When potassium perchlorate [Pnma, orthorhombic] is calculated with G0W0 from r2SCAN, the bandgap calculated with G0W0 is 10.28 eV. Experiment gives it a band gap of 6.0 eV (approximate value).
When scheelite-type hafnium germanate is calculated with G0W0 from r2SCAN, the bandgap calculated with G0W0 is 6.91 eV.
We ran G0W0 from r2SCAN on Na4WO5 [P-1] and found that its bandgap calculated with G0W0 is 5.98 eV.
When Ca₃MgTe₄ [Cmmm, orthorhombic] is calculated with G0W0 from r2SCAN, the bandgap calculated with G0W0 is 2.88 eV.
We ran G0W0 from r2SCAN on IrSn3S [C2/c] and found that its bandgap calculated with G0W0 is 0.36 eV.
We ran G0W0 from r2SCAN on ScInN₂ [Pmma, orthorhombic] and found that its bandgap calculated with G0W0 is 1.87 eV.
We ran G0W0 from r2SCAN on dicalcium silicate [Imma, orthorhombic] and found that its bandgap calculated with G0W0 is 7.07 eV.
When Tb(SeO₃)I [Pnma, orthorhombic] is calculated with G0W0 from r2SCAN (remark: 4f levels left out), the bandgap calculated with G0W0 is 5.69 eV.
When KTl₄Se₂I [I4/mcm, tetragonal] is calculated with G0W0 from r2SCAN, the bandgap calculated with G0W0 is 1.06 eV.
We ran G0W0 from r2SCAN on B6As [R-3m] (atoms: as cut) and found that its bandgap calculated with G0W0 is 3.57 eV. In the lab, it shows a band gap of 3.37 eV (294 K, photoluminescence).
We ran G0W0 from r2SCAN on Ga₂SiS [I4̄2d, tetragonal] and found that its bandgap calculated with G0W0 is 2.30 eV.
When LaBi₅O₉ [Cm, monoclinic] is calculated with G0W0 from r2SCAN, the bandgap calculated with G0W0 is 2.21 eV.
We ran G0W0 from r2SCAN on Bi2SnTe4 [R-3m] and found that its bandgap calculated with G0W0 is 0.83 eV.
We ran G0W0 from r2SCAN on Ca₂Mg(CO₃)₃ [P3̄c1, trigonal] and found that its bandgap calculated with G0W0 is 8.82 eV.
When Na₂AsSe₂S [C2/m, monoclinic] is calculated with G0W0 from r2SCAN, the bandgap calculated with G0W0 is 2.70 eV.
When Cd2Ta2O7 [Fd-3m] is calculated with G0W0 from r2SCAN, the bandgap calculated with G0W0 is 3.84 eV. Experiment gives Cd2Ta2O7 (Fd-3m) a band gap of 3.35 eV.
When Sr₂Zn₃As₂O₂ [I4/mmm, tetragonal] is calculated with G0W0 from r2SCAN, the bandgap calculated with G0W0 is 1.71 eV.
When Be₂TeSe [I4̄2d, tetragonal] is calculated with G0W0 from r2SCAN, the bandgap calculated with G0W0 is 3.58 eV.
We ran G0W0 from r2SCAN on lutetium oxyiodide [P4/nmm, tetragonal] and found that its bandgap calculated with G0W0 is 5.12 eV.
When yellow thallium iodide is calculated with G0W0 from r2SCAN, the bandgap calculated with G0W0 is 3.25 eV. Experiment gives it a band gap of 2.79 eV.
When rutile germanium dioxide [P4₂/mnm, tetragonal] is calculated with G0W0 from r2SCAN, the bandgap calculated with G0W0 is 4.40 eV. Measurements on it find a band gap of 4.68 eV (rutile, 10 K, optical absorption).
When zinc blende magnesium sulfide is calculated with G0W0 from r2SCAN, the bandgap calculated with G0W0 is 5.59 eV.
We ran G0W0 from r2SCAN on potassium telluride [Fm3̄m, cubic] and found that its bandgap calculated with G0W0 is 4.03 eV.
When Nb₃SeI₃Br₄ [P3m1, trigonal] is calculated with G0W0 from r2SCAN, the bandgap calculated with G0W0 is 1.43 eV.
We ran G0W0 from r2SCAN on chalcopyrite BeGeP₂ (atoms: as cut) and found that its bandgap calculated with G0W0 is 1.80 eV.
When AlTaO4 [Pbcn] (atoms: as cut) is calculated with G0W0 from r2SCAN, the bandgap calculated with G0W0 is 5.54 eV.
When AgZnGaTe₃ [I4̄2d, tetragonal] is calculated with G0W0 from r2SCAN, the bandgap calculated with G0W0 is 1.51 eV.
When Ba6SrZr(BO3)6 [R-3] is calculated with G0W0 from r2SCAN, the bandgap calculated with G0W0 is 7.02 eV.
We ran G0W0 from r2SCAN on 4H-tin diselenide [P6₃mc, hexagonal] and found that its bandgap calculated with G0W0 is 0.90 eV. In the lab, SnSe2 (phase not stated) shows a band gap of 1.0 eV (single crystal, indirect, forbidden transitions, optical absorption).
When TaSbO₄ [Pbcn, orthorhombic] is calculated with G0W0 from r2SCAN, the bandgap calculated with G0W0 is 3.95 eV. Measurements on TaSbO4 (Pna21) find a band gap of 3.7 eV (powder, diffuse reflectance).
We ran G0W0 from r2SCAN on SrBi₂Te₄ [R3̄m, rhombohedral] and found that its bandgap calculated with G0W0 is 1.22 eV.
We ran G0W0 from r2SCAN on Sr₆YGa(BO₃)₆ [R3̄, rhombohedral] and found that its bandgap calculated with G0W0 is 7.65 eV.